1. Ca4Bi6O13 (Amm2, No. 38): r2SCAN+rVV10 magnetic moment per atom 0.00 Bohr magnetons per atom
2. Mg2In2Se5 (P-3m1, No. 164): AMSET without the carriers' screening of phonons (r2SCAN's bands fitted to HSE06's, with spin-orbit coupling) Fröhlich scattering fraction for electrons in the impurity-free crystal at 600 K 98 %, n-type power factor anisotropy at 600 K (AMSET, best-axis peak over worst-axis value at the same doping) 1.8, AMSET power factor at 600 K and optimal electron doping along the most favourable axis 3.1 μW/(cm K²), electrical conductivity at an electron concentration of 10¹⁹ cm⁻³ and 600 K (AMSET) 100 S/cm, AMSET carrier mobility at an n-type doping level of 10¹⁹ cm⁻³ and T = 600 K 62 cm²/Vs
3. C15 CaPt2: r2SCAN meta-GGA E_form -1.02 eV per atom
4. Sr2AgIn3 (P3m1, No. 156): r2SCAN meta-GGA crystal density 5.90 g cm⁻³, formation energy ΔEcp relative to the most competing phases 53 meV atom⁻¹, cohesion energy 2.76 eV per atom, Fermi-level density of states 0.54 per eV per atom
5. tetragonal HgO: r2SCAN meta-GGA incompressibility 130 GPa [observed: HgO (Pnma): bulk modulus 44 GPa]
6. Cd2Zn (Fm-3m, No. 225), (331) slab: r2SCAN meta-GGA work function 4.06 eV
7. chalcopyrite CuGaTe2: r2SCAN, without spin-orbit coupling, at 300 K electron density-of-states effective mass 0.08 m₀, m*_DOS,h 0.76 m₀
8. Zr3NbO (Pm-3m): r2SCAN meta-GGA incompressibility 150 GPa
9. K2Fe4O7 (P-31m, No. 162), temperature: 300, mass of: K, mass: 7.0: Boltzmann equation in the hybrid HSE06, with K's mass set to 7 average phonon linewidth-to-frequency ratio at room temperature from the HSE06 Boltzmann transport equation with the mass of one element altered 3.02 %, proportion of lattice thermal conductivity due to interband phonon tunnelling at room temperature (Boltzmann transport, HSE06, modified mass for one element) 9.54 %, 4ph share of the total scattering rate of heat-carrying phonons at room temperature (HSE06 phonon BTE, mass substitution on one element) 9.1 %, median mean free path for heat conduction at room temperature from the phonon Boltzmann equation with HSE06 and a modified mass for one element 33.8 nm
10. Sr2CuIn3 (Cm, No. 8): r2SCAN, from the Fermi surface direction-averaged plasma frequency 3.42 eV
11. LiGd2RuO6 (P21/c): Boltzmann equation in the hybrid HSE06 (remark: without scattering by spins) κL,max/κL,min (HSE06, 300 K) 1.05, κL along the lowest-κL direction (HSE06, 300 K) 2.80 W/m·K, mean phonon thermal conductivity at room temperature from Boltzmann transport with the HSE06 hybrid functional 2.87 W/m·K
12. Mg5CuAu6 (Immm, No. 71): r2SCAN meta-GGA incompressibility 99 GPa
13. WRh3 (P63/mmc, No. 194): r2SCAN meta-GGA cell volume per atom 14.0 Å3/atom [observed: volume 14.00 Å³/atom (diffraction)]
14. Zr6RuO (R-3, No. 148): r2SCAN, for the best-conducting or the mean polarisation (remark: above a zero of ε1 at 0.88 eV that is too damped to count) lowest plasmon energy ħω_p (highest-conductivity or averaged polarization) 15.52 eV
15. LiNb2O5 (Cc, No. 9): r2SCAN meta-GGA magnetic moment per atom 0.00 Bohr magnetons per atom
16. Lu2Zr2O7 (C2/m): HSE06 hybrid DFT calculated minimum direct energy gap 5.94 eV
17. KNi2In9 (P6/mmm, No. 191): r2SCAN meta-GGA cell volume per atom 23.9 Å3/atom [observed: volume 23.64 Å³/atom (293 K, diffraction)]
18. LaReN3 (R-3c, No. 167): r2SCAN meta-GGA photon-energy span of the optically clear window above the lowest-lying plasmon mode 0.00 eV, width of the energy window where the principal components of Re ε differ in sign 0.00 eV, C* 9, CIE L* 70, CIE a* -5, CIELAB b* -7
19. K2LiGaAs2 (Cmce, No. 64): HSE06 with spin-orbit coupling calculated band-gap energy 1.48 eV
20. Ca3Ga2O6 (I4/mmm, No. 139): r2SCAN+rVV10 calculated band-gap energy 2.24 eV
21. Sc6SbSe3 (P21/m, No. 11): r2SCAN meta-GGA magnetic moment per atom 0.00 Bohr magnetons per atom
22. CuCrSe2 (R3m, No. 160): Boltzmann equation in the hybrid HSE06 (remark: without scattering by spins) max-to-min anisotropy ratio of the phonon thermal conductivity at room temperature from HSE06 BTE calculations 1.47, HSE06-BTE phonon thermal conductivity at room temperature, minimised over all directions 1.64 W/m·K, average lattice thermal conductivity at room temperature (HSE06) 2.16 W/m·K
23. Sr2Cu2ThSe5 (C2/m, No. 12): r2SCAN+rVV10 shear modulus 26 GPa, elastic modulus 67 GPa
24. CaSc2Te4 (P2/m), temperature: 300: HSE06 hybrid DFT HSE06 κph(300 K) along the crystallographic c axis from the Peierls–Boltzmann equation 2.53 W/m·K
25. ScZrRu2 (Fm-3m, No. 225): phonons alone in r2SCAN, at 300 K electron MFP at room temperature (r²SCAN, incl. SOC correction if any) 27.8 nm, intrinsic (phonon-limited) resistivity ρ at room temperature 4.33 micro-ohm cm
26. antifluorite Na2O: r2SCAN meta-GGA incompressibility 53 GPa [observed: bulk modulus 55.6 GPa (synchrotron powder X-ray diffraction in a diamond anvil cell)]
27. Sr2FePdO6 (R-3): r2SCAN meta-GGA magnetic moment per atom 0.00 Bohr magnetons per atom
28. CsPt2S3 (R-3m, No. 166): r2SCAN meta-GGA cell volume per atom 26.0 Å3/atom
29. Ba3ZrF10 (Cmcm, No. 63), (010) slab: r2SCAN meta-GGA surface energy σ 0.55 J m-2
30. Gd3YO6 (Ia-3, No. 206): HSE06, on the structure from r2SCAN, of the electrons alone, at long wavelengths optical birefringence from the HSE06 hybrid functional 0.000, index of refraction calculated with HSE06 1.921
31. ScTi4N4 (I4/m, No. 87): r2SCAN meta-GGA cell volume per atom 10.9 Å3/atom
32. PtCdBi (F-43m, No. 216), gap: HSE06, wavelength: 193, period: 100, width: 30, height: 150: r2SCAN, with independent particles optical constant n of the film at a wavelength of 193 nm 1.06, optical constant k of the film at 193 nm 2.02